Simulation summary

HSE06@PBE predicts that AlAuF<sub>4</sub> [Cmmm] has a computed minimum direct energy gap of 2.392 eV. rVV10 gives FeBr<sub>3</sub> (iron(III) bromide) [R-3] (+2.4% biaxial strain parallel to (0001)) a computed minimum direct energy gap of 0.435 eV. r2SCAN gives GaZn<sub>2</sub>CuS<sub>4</sub> [I-42m] a computed minimum direct energy gap of 1.748 eV. HSE06@PBE gives AlGa<sub>2</sub>BAs<sub>4</sub> [Pm] a computed minimum direct energy gap of 0.893 eV. In experiments on unstrained InSb (zincblende, F-43m), the band gap is 0.18 eV (298 K). PBEsol0 gives wurtzite InSb [P63mc] (-1.6% biaxial strain in the (0001) plane) a computed minimum direct energy gap of 0.626 eV. HSE06@PBE gives an atomically thin sheet of LiBr (lithium bromide) (both in-plane lattice constants changed by +1.6%) a computed minimum direct energy gap of 6.455 eV. rev-vdW-DF2 predicts that Mo<sub>4</sub>Te<sub>7</sub>S [Cm] (-1.5% biaxial strain parallel to (001)) has a computed minimum direct energy gap of 0.786 eV. PBE predicts that AlGa<sub>4</sub>InP<sub>6</sub> [Cm] (+1.5% equibiaxial strain in (100), other strain components zero) has a computed minimum direct energy gap of 1.357 eV. In experiments on unstrained PbTe (rocksalt, Fm-3m), the smallest direct gap is 0.32 eV (300 K). WC gives rocksalt lead telluride (+1% biaxial strain parallel to (001)) a computed minimum direct energy gap of 0.674 eV. When ZnSnO3 (R-3) at ambient pressure is measured, the optical gap is 3.7 eV (at an unstated temperature, by optical absorption). PBE0@PBE predicts that ZnSnO<sub>3</sub> (zinc metastannate) [C2/m] (pressurized to 1.5 GPa) has a computed minimum direct energy gap of 3.152 eV. PBE0@PBE predicts that InBPAs [R3m] (remark: doubtful: the step to a band edge, which was taken from another method's bands, may not hold here) has a computed minimum direct energy gap of 1.430 eV. HSE06@PBE predicts that RbNaF2 [R-3m] (on the lattice of CsNaF2) has a computed minimum direct energy gap of 7.221 eV. HSE06@PBE gives edgarbaileyite (Hg<sub>6</sub>Si<sub>2</sub>O<sub>7</sub>) (+1% biaxial strain parallel to (010)) a computed minimum direct energy gap of 2.426 eV. Experimentally, WSSe (alloy, P63/mmc) has an optical gap of 1.77 eV (1 layer, micro-photoluminescence peak). GLLB-SC gives WSSe [P3m1] a computed minimum direct energy gap of 1.256 eV. HSE06@PBE predicts that an atomically thin sheet of GaTe (gallium telluride) has a computed minimum direct energy gap of 2.287 eV. In the lab, MgTe (P63mc) shows a band gap of 3.49 eV (β, wurtzite, direct). PBE0@PBE predicts that wurtzite magnesium telluride has a computed minimum direct energy gap of 3.819 eV. GW (G0W0@PBEsol) gives SnSSe [C2/m] (under uniaxial strain of +1% in the [010] direction) a computed minimum direct energy gap of 1.448 eV. PBE predicts that SiGe [P-6m2] has a computed minimum direct energy gap of 0.559 eV. r2SCAN predicts that Ti<sub>2</sub>PbCaO<sub>6</sub> [P4/mmm] has a computed minimum direct energy gap of 2.484 eV. HSE03 predicts that ZrSc<sub>2</sub>BaO<sub>6</sub> [R32] has a computed minimum direct energy gap of 4.279 eV. GLLB-SC predicts that Ga<sub>2</sub>InP<sub>3</sub> [I-4m2] (sheared by +4.5% between the [100] and [001] axes) has a computed minimum direct energy gap of 1.981 eV. HSEsol predicts that Al<sub>6</sub>P<sub>5</sub>As [Cm] has a computed minimum direct energy gap of 2.499 eV. LDA predicts that Li<sub>2</sub>HfF<sub>6</sub> (lithium hexafluorohafnate) [P-31m] has a computed minimum direct energy gap of 7.707 eV. GW (G0W0@PBE) predicts that SnCsClI<sub>2</sub> [Pmmm] (under uniaxial strain of -1.5% in the [010] direction, other dimensions fixed) has a computed minimum direct energy gap of 2.651 eV.